- BaTi2N3 (Immm): DFT (PBEsol) ΔE$_f$ -1.5 eV atom⁻¹
- GaInS2 (R3m): MACE-MPA-0 (machine-learned potential) volume 23 Å^3/atom
- Ti$_2$N$_2$Se (P$\bar{3}$m1), using the Zr$_2$N$_2$Se cell parameters: r2SCAN+rVV10 density of electronic states g(E) within roughly 0.2 eV on either side of the Fermi level 0.232 states/eV per atom
- TiCu$_2$Pt (P4mm): MACE-MPA-0 (machine-learned potential) incompressibility 142 GPa
- cobalt digermanide (Cmce): DFT (PBEsol) volume 14 Å^3/atom
- spinel CdIn2O4 (Fd-3m), -1.2% biaxial strain in the (111) plane: DFT (r2SCAN) total energy per atom referenced to zero strain 3.095 meV/atom, mean in-plane normal stress in the tension-positive convention -2.999 GPa
- ordered Cs$_{0.5}$K$_{0.5}$Br (R$\bar{3}$m): DFT-LDA (remark: without LO-TO splitting) maximum zone-center phonon frequency (no LO-TO splitting) 130 cm-1
- Zr$_2$TaNb$_5$S$_{12}$ (P1): DFT-LDA (remark: doubtful: it includes the strain energy of another functional's geometry) ΔE$_f$ -1.2 eV atom⁻¹
- Sc3InN4 (Pmmm), +2.4% biaxial strain in the (010) plane: AM05 calculated E$_g$^dir 0.557 eV
- YPd2Al3 (P6/mmm): PET-OMat-S (machine-learned potential) isotropic shear modulus μ (Hill approximation) 58.23 GPa, Hill-averaged Young's modulus 149.0 GPa, elastic modulus C$_{11}$ 178.0 GPa, elastic modulus C$_{12}$ 65.87 GPa, elastic modulus C$_{13}$ 79.91 GPa, elastic modulus C$_{33}$ 212.2 GPa
- Y$_2$RuSi$_2$ (P4/mbm): PET-OMAD-S (machine-learned potential) ΔE$_f$ -0.8 eV atom⁻¹
- L21 ScAg$_2$In: SCAN calculated band gap 0.0 eV
- Ga$_2$AlP$_2$Sb (I$\bar{4}$m2): PET-OMat-S (machine-learned potential) isotropic shear modulus μ (Hill approximation) 37.43 GPa, Hill-averaged Young's modulus 94.01 GPa, elastic modulus C$_{11}$ 122.2 GPa, elastic modulus C$_{12}$ 25.12 GPa, elastic modulus C$_{13}$ 47.01 GPa, elastic modulus C$_{33}$ 95.28 GPa
- SrYInSnO$_6$ (R3): DFT (PBEsol) static relative permittivity 14
- RhCo$_3$Pt$_2$ (P2/m): DFT (r2SCAN) density of electronic states g(E) within roughly 0.2 eV on either side of the Fermi level 0.761 states/eV per atom, degree of spin polarisation around E$_F$ -60.28 %, maximum atom-resolved spin moment 2.251 μ_B
- ordered Mg$_{0.5}$Zn$_{0.5}$O (Pmmn): vdW-DF-C09 volume 10 Å^3/atom
- LiMoOsGa (F$\bar{4}$3m): PET-MAD-S 1.6 (machine-learned potential) v$_L$ (polycrystal) 5.105 km s⁻¹, polycrystalline transverse sound velocity 2.609 km s⁻¹, Θ$_D$ (elastic) 362.4 K
- Ga$_2$Al$_2$PSb$_3$ (R3m): DFT (r2SCAN) density of electronic states g(E) within roughly 0.2 eV on either side of the Fermi level 0.031 states/eV per atom
- MgTiZnGa (Pmmm): DFT (r2SCAN) density of electronic states g(E) within roughly 0.2 eV on either side of the Fermi level 0.424 states/eV per atom, average Fermi velocity 4.629 10⁵ m/s, Drude plasma energy ħω_p averaged over directions 4.256 eV, direction-averaged ρλ 15.18 10⁻¹⁶ Ω m²
- hcp Ag (P63/mmc), +0.75% shear strain between [11-20] and [0001]: PET-OMAD-S (machine-learned potential) total energy per atom referenced to zero strain 0.128 meV/atom, shear component of the stress tensor 0.299 GPa
- GeSiC (Cm): GAM density of electronic states g(E) within roughly 0.2 eV on either side of the Fermi level 0.089 states/eV per atom
- RbPbIrH$_6$ (P3m1): DFT (PBEsol) elastic modulus C$_{13}$ 7.37 GPa, elastic modulus C$_{33}$ 21.05 GPa, elastic modulus C$_{44}$ 5.71 GPa, Poisson's ratio (Voigt–Reuss–Hill average) 0.279, v$_L$ (polycrystal) 2.232 km s⁻¹, polycrystalline transverse sound velocity 1.235 km s⁻¹
- Pb2SSe (P-4m2): hybrid DFT (HSE06) calculated band gap 1.1 eV; vs experiment: PbS0.5Se0.5 (alloy, Fm-3m): band gap 0.33 eV (300 K)
- LuCuSi (P6$_3$mc), +2% isotropic strain within the (0001) plane: r2SCAN+SOC volume 17 Å^3/atom; vs experiment: unstrained LuCuSi (P63/mmc): volume 17.33 Å³/atom (diffraction)